Calculated properties

Task: estimate the PBEsol+U result for ScCu2InO4 [C2/m] (+3% biaxial strain in the (010) plane).
Answer: volume 13.8 Å³/atom

Task: estimate the DFT (PBEsol) result for ZrTa3C4 [C2/m].
Answer: volume 11.3 Å³/atom

Task: estimate the rev-vdW-DF2 result for NiHgO4 [Amm2].
Answer: density of states within about 0.2 eV of the Fermi level 0.507 states/eV per atom, spin polarisation near the Fermi level -16.71 % and largest spin moment on one atom 0.168 μB

Q: What does Stillinger-Weber (force field) give for CdZn3Se4 [P3m1]?
A: The volume is 23.9 Å³/atom.

Task: estimate the r²SCAN+SOC result for BaCaTi2O6 [Fm-3m] (-1.5% biaxial strain in the (111) plane).
Answer: computed smallest direct gap 2.221 eV

Task: estimate the RPBE result for HfZrW2O8 [C222] (remark: doubtful).
Answer: density of states within about 0.4 eV of the Fermi level 0.403 states/eV per atom

Task: estimate the r²SCAN+D4 result for cupric selenide [P6_3mc] (remark: doubtful: it includes the strain energy of another functional's geometry).
Answer: energy relative to the P63/mmc structure 13.65 meV/atom

Measurements on unstrained HfGeO4 (I41/a) find a volume of 10.34 Å³/atom (diffraction).
Q: What does DFT (PBEsol) give for scheelite hafnium germanate (-1.5% biaxial strain in the (001) plane)?
A: The volume is 10.0 Å³/atom.

Task: estimate the PET-MAD-S 1.6 (machine-learned potential) result for Ta2Nb5VN8 [P3m1] (at 3 GPa).
Answer: volume 12.5 Å³/atom

Task: estimate the DFT (PBEsol) result for lithium indium disulfide [P3m1].
Answer: bulk modulus 37 GPa

Q: What does PBE+D3(BJ) give for WMoSe2Te2 [P3m1] (-1.6% uniaxial strain along [1-100])?
A: The volume is 21.7 Å³/atom.

Q: What does r2SCAN meta-GGA give for Ag2Nb3S6Te [Amm2] (+1.5% biaxial strain in the (001) plane)?
A: The density of states within about 0.4 eV of the Fermi level is 0.368 states/eV per atom, the energy relative to the unstrained cell is 4.878 meV/atom and the mean in-plane stress, positive in tension is 2.693 GPa.

Q: What does DFT (PBEsol) give for Ni3Cu3Sn2 [R3m] (at 20 GPa)?
A: The density of states within about 0.2 eV of the Fermi level is 0.406 states/eV per atom.

Task: estimate the DFT (PBEsol) result for K3TaNb2O9 [P4mm] (+3% shear strain between [110] and [001]) (remark: doubtful: the cells may differ in a second way, such as a distortion that only some of them made, so their differences needn't come from the stated change).
Answer: mean electron effective mass 0.53 m_e

Task: estimate the DFT-LDA result for NiSi2 [Fm-3m].
Answer: density of states within about 0.2 eV of the Fermi level 0.292 states/eV per atom and mean Fermi velocity 6.598 10⁵ m/s

Q: What does LDA (VWN) give for GeSc4Te7 [P-3m1]?
A: The mean electron effective mass is 0.60 m_e.

Q: What does DFT (PBE) give for Ba2SrTi3O9 [Cm] (remark: doubtful)?
A: The hole mass (harmonic mean over directions) is 1.470 m_e.

Q: What does WC give for NiAl2 [Fm-3m]?
A: The density of states within about 0.2 eV of the Fermi level is 0.431 states/eV per atom and the mean Fermi velocity is 8.935 10⁵ m/s.

Task: estimate the LAK result for GeSi2N4 [Imma] (+1.12% shear strain between [010] and [001]).
Answer: computed band gap 2.93 eV

Task: estimate the r2SCAN meta-GGA result for cubic Laves phase lanthanum dialuminide (at 6 GPa) (remark: without LO-TO splitting).
Answer: highest zone-center phonon frequency 360 cm-1

Task: estimate the revTPSS result for W2CoNi [Pmmm].
Answer: computed band gap 0.00 eV

Task: estimate the rev-vdW-DF2 result for Fe2CoNi [P4/mmm] (-1.5% uniaxial strain along [100]).
Answer: density of states at the Fermi level 1.215 states/eV per atom, mean Fermi velocity 2.819 10⁵ m/s, spin polarisation near the Fermi level -25.54 % and largest spin moment on one atom 2.416 μB

In the lab, PbSe (Fm-3m) shows a formation enthalpy of -0.5182 eV/atom (clausthalite, 298.15 K).
Q: What does r²SCAN+rVV10 give for rock-salt lead monoselenide [Fm-3m] (started as Pnma) (remark: doubtful: it includes the strain energy of another functional's geometry)?
A: The formation energy is -0.69 eV/atom.

Task: estimate the GFN1-xTB (tight binding) result for B2NP [P3m1].
Answer: hole mass (harmonic mean over directions) 0.366 m_e, shear modulus (Hill average) 174.3 GPa, Young's modulus (Hill average) 412.7 GPa, elastic constant C11 435.3 GPa and elastic constant C12 85.15 GPa

In the lab, LiNbO3 (R3c) shows a volume of 10.62 Å³/atom (diffraction).
Task: estimate the DFT (PBE) result for trigonal lithium metaniobate.
Answer: volume 10.9 Å³/atom

Task: estimate the DFT (PBEsol) result for InScNAs [P3m1] (on the lattice of InGaNAs).
Answer: density of states within about 0.2 eV of the Fermi level 0.377 states/eV per atom

Measurements on unstrained InS (orthorhombic, Pnnm) find a band gap of 1.9 eV.
Task: estimate the HSEsol result for indium(II) sulfide [R3m] (on the lattice of InSe).
Answer: computed band gap 0.93 eV

Q: What does MACE-MPA-0 (machine-learned potential) give for IrPtNi2Si4 [Pm]?
A: The bulk modulus is 179 GPa.

Task: estimate the PET-MAD-S 1.6 (machine-learned potential) result for GaBBi2 [P3m1].
Answer: volume 26.2 Å³/atom

Q: What does DFT (PBEsol) give for AlTaO4 [P2/c] (remark: doubtful: it includes the strain energy of another functional's geometry)?
A: The formation energy is -2.96 eV/atom.

Experiment gives InSb (P63mc) a = 4.571, c = 7.522 Å (nanostructure, X-ray diffraction). Experiment gives InSb (zincblende, F-43m) a density of 5.7751 g/cm³ (300 K).
Q: What does DFT (PBE) give for wurtzite indium monoantimonide [P6_3mc]?
A: The lattice constant a is 4.662 Å, the lattice constant c is 7.670 Å, the density is 5.443 g/cm³ and the mean distance to the nearest neighbour is 2.860 Å.

Q: What does PET-OMAD-S (machine-learned potential) give for ScGaO3 [R3c]?
A: The shear modulus (Hill average) is 76.64 GPa, the Young's modulus (Hill average) is 202.0 GPa, the elastic constant C11 is 317.2 GPa, the elastic constant C12 is 163.2 GPa, the elastic constant C13 is 120.3 GPa and the elastic constant C33 is 247.3 GPa.